Computed values

At the HLE17 level, monazite-type lanthanum vanadate (using the r²SCAN-relaxed structure) shows a theoretical min. direct gap of 3.41 eV.

According to G0W0 from HSE06, BiVO2(SeO3)2 in P21/c (using the r²SCAN-relaxed structure) has a theoretical min. direct gap of 4.38 eV.

According to r²SCAN, Y6BiO12 in R-3 has a theoretical min. direct gap of 0.52 eV and a theoretical fundamental gap including spin–orbit effects of 0.52 eV.

As measured, Ba2Ag2CoO2Se2 (I4/mmm) has a band gap of 1.49 eV (optical). According to HSE06, Ba2Ag2CoO2Se2 in I4/mmm has a theoretical min. direct gap of 1.89 eV.